Task: estimate the DFT (PBEsol) result for Co$_3$Pt$_2$Ni$_3$ [P-4m2] (+1% (001) biaxial strain).
Answer: average volume per atom 12 Å3/atom

Q: What does r2SCAN meta-GGA give for WMo [Cmmm] (+2% biaxial strain in the (010) plane) (remark: doubtful)?
A: The ΔE vs. the undeformed cell is 17.70 meV atom⁻¹.

Task: estimate the DFT (PBEsol) result for LaCuS$_2$ [P2$_1$/c].
Answer: average volume per atom 20 Å3/atom
When it is measured, the volume is 20.70 Å³/atom (diffraction).

Q: What does DFT (PBE) give for Hg$_2$SeTe [P3m1] (remark: doubtful)?
A: The elastic modulus C$_{44}$ is 10.32 GPa, the isotropic Poisson ratio (VRH) is 0.356, the polycrystalline longitudinal sound velocity is 2.670 km s⁻¹, the transverse sound velocity v$_t$ of the polycrystalline aggregate is 1.264 km s⁻¹ and the Debye characteristic temperature from elastic data is 130.4 K.

Task: estimate the rSCAN result for SnC [P6$_3$mc] (ε_[1-100] = -0.8%, uniaxial).
Answer: calculated minimum direct energy gap 1.155 eV

Task: estimate the SCAN result for Y$_2$InGaO$_6$ [P-6m2] (at 16 GPa).
Answer: calculated E$_g$ 3.3 eV

Q: What does PBE+D3(BJ) give for hexagonal GaTe?
A: The unit-cell edge length a is 4.076 Å, the lattice parameter c is 16.67 Å, the mass per unit volume is 5.463 g/cm³ and the mean NN distance is 2.559 Å.
In the lab, it shows a = 4.06, c = 16.96 Å (GaS type). In the lab, GaTe (monoclinic, C2/m) shows a density of 5.44 g/cm³.

Q: What does SCAN give for SnC$_3$ [P-4m2]?
A: The average volume per atom is 10 Å3/atom.

Q: What does EAM (force field) give for Pd$_3$Au [Pm-3m] (in the Ag$_3$Au lattice) (remark: without LO-TO splitting)?
A: The highest optical phonon frequency at Γ is 143 cm^-1.

Q: What does EAM (force field) give for WAg [Cmmm] (remark: without LO-TO splitting)?
A: The highest optical phonon frequency at Γ is 196 cm^-1.

Q: What does HSE06@PBE give for TaNbO$_5$ [P1] (remark: doubtful: the cell's symmetry or starting geometry may have kept it from a lower structure)?
A: The calculated E$_g$ is 3.7 eV.

Task: estimate the DFT (PBEsol) result for ZrVSi$_2$ [Pmmm].
Answer: electronic DOS in a window of about ±0.2 eV centered on the Fermi energy 0.741 states/eV per atom

Q: What does rev-vdW-DF2 give for TiTeSe [P3m1] (in the PdTeSe lattice) (remark: doubtful)?
A: The electronic DOS in a window of about ±0.2 eV centered on the Fermi energy is 0.567 states/eV per atom.

Task: estimate the DFT (PBEsol) result for ScYAlN$_3$ [P3m1] (in the ScInAlN$_3$ lattice).
Answer: bulk modulus B 247 GPa

Task: estimate the r2SCAN+rVV10 result for GaAs.
Answer: calculated E$_g$ 1.0 eV
In experiments on GaAs (F-43m), the band gap is 1.42 eV (zincblende, 300 K, spectroscopic ellipsometry).

Task: estimate the DFT (PBEsol) result for BaAl$_2$ZrO$_6$ [P4/mmm].
Answer: conduction-band effective mass 0.59 mₑ